First-principles data

At the r²SCAN level, wurtz-stannite Ag₂CdGeS₄ shows a mean static relative permittivity ε_s of 9.3, an average polar phonon energy of 30 meV and an average phonon energy ⟨ħω⟩ of 22 meV.
At the r²SCAN level, ordered Mg₀.₅Cd₀.₅Se (P3m1) shows a mean static relative permittivity ε_s of 8.0, an average polar phonon energy of 31 meV and an average phonon energy ⟨ħω⟩ of 19 meV.
According to r²SCAN, wurtzite-stannite copper cadmium germanium sulfide (Pmn2₁) has a mean static relative permittivity ε_s of 10.3, an average polar phonon energy of 31 meV and an average phonon energy ⟨ħω⟩ of 25 meV.
According to r²SCAN, benitoite-type BaSi₄O₉ has a mean static relative permittivity ε_s of 7.8, an average polar phonon energy of 62 meV and an average phonon energy ⟨ħω⟩ of 65 meV.
According to r²SCAN, BeAs2 (C2/c) has a mean static relative permittivity ε_s of 11.8, an average polar phonon energy of 53 meV and an average phonon energy ⟨ħω⟩ of 36 meV.
At the r²SCAN level, ZnSiAsP (I2₁2₁2₁) shows a mean static relative permittivity ε_s of 11.9, an average polar phonon energy of 44 meV and an average phonon energy ⟨ħω⟩ of 31 meV.
According to r²SCAN, Sr3Al4O9 (P-1) has a mean static relative permittivity ε_s of 8.3, an average polar phonon energy of 53 meV and an average phonon energy ⟨ħω⟩ of 50 meV.
At the r²SCAN level, Cu₂BeSiS₄ (I-42m) shows a mean static relative permittivity ε_s of 8.6, an average polar phonon energy of 61 meV and an average phonon energy ⟨ħω⟩ of 35 meV.
At the r²SCAN level, AgInSnS₄ (silver indium tin sulfide) (Imma) shows a mean static relative permittivity ε_s of 13.0, an average polar phonon energy of 33 meV and an average phonon energy ⟨ħω⟩ of 23 meV.
According to r²SCAN, ordered Hf₀.₇₅Zr₀.₂₅O₂ (P1) has a mean static relative permittivity ε_s of 21.9, an average polar phonon energy of 77 meV and an average phonon energy ⟨ħω⟩ of 46 meV.
According to r²SCAN, RbNbTe₂ (rubidium niobium telluride) (P-6m2) has a mean static relative permittivity ε_s of 14.1, an average polar phonon energy of 15 meV and an average phonon energy ⟨ħω⟩ of 16 meV.
At the r²SCAN level, ordered Mg₀.₅Cd₀.₅Te (P3m1) shows a mean static relative permittivity ε_s of 8.6, an average polar phonon energy of 26 meV and an average phonon energy ⟨ħω⟩ of 16 meV.
At the r²SCAN level, calcite-type cadmium carbonate shows a mean static relative permittivity ε_s of 9.6, an average polar phonon energy of 43 meV and an average phonon energy ⟨ħω⟩ of 66 meV.
According to r²SCAN, high-temperature clinoenstatite (magnesium metasilicate) has a mean static relative permittivity ε_s of 6.5, an average polar phonon energy of 86 meV and an average phonon energy ⟨ħω⟩ of 62 meV. Experiment gives MgSiO3 (phase not stated) a static permittivity of 6 (ceramic, at 1 MHz).
At the r²SCAN level, MgSb₂O₄ (P4₂/mbc) shows a mean static relative permittivity ε_s of 9.0, an average polar phonon energy of 56 meV and an average phonon energy ⟨ħω⟩ of 42 meV.
According to r²SCAN, CoSb2-type iridium pernitride has a mean static relative permittivity ε_s of 17.2, an average polar phonon energy of 76 meV and an average phonon energy ⟨ħω⟩ of 66 meV.
At the r²SCAN level, Ag2ZnSiSe4 (I-4) shows a mean static relative permittivity ε_s of 9.8, an average polar phonon energy of 25 meV and an average phonon energy ⟨ħω⟩ of 19 meV.
According to r²SCAN, ZnSnAsP (I2₁2₁2₁) has a mean static relative permittivity ε_s of 14.2, an average polar phonon energy of 36 meV and an average phonon energy ⟨ħω⟩ of 23 meV.
At the r²SCAN level, rocksalt lead telluride shows a mean static relative permittivity ε_s of 252.4, an average polar phonon energy of 15 meV and an average phonon energy ⟨ħω⟩ of 9 meV. Experiment gives it a static permittivity of 414 (298 K).
According to r²SCAN, Na3In(PO4)2 (C2/m) has a mean static relative permittivity ε_s of 11.2, an average polar phonon energy of 46 meV and an average phonon energy ⟨ħω⟩ of 53 meV.
At the r²SCAN level, zircon-type hafnium silicate shows a mean static relative permittivity ε_s of 11.4, an average polar phonon energy of 78 meV and an average phonon energy ⟨ħω⟩ of 59 meV. As measured, it has a static permittivity of 9.71 (powder, LCR meter at 1 MHz).
At the r²SCAN level, luzonite-type In₀.₂₅Ga₀.₇₅P (P-43m) shows a mean static relative permittivity ε_s of 11.9, an average polar phonon energy of 47 meV and an average phonon energy ⟨ħω⟩ of 30 meV.
According to r²SCAN, MgZnSe2 (P-4m2) has a mean static relative permittivity ε_s of 8.0, an average polar phonon energy of 35 meV and an average phonon energy ⟨ħω⟩ of 22 meV.
At the r²SCAN level, ordered Mg₀.₂₅Zn₀.₇₅Se (P-43m) shows a mean static relative permittivity ε_s of 8.8, an average polar phonon energy of 32 meV and an average phonon energy ⟨ħω⟩ of 20 meV.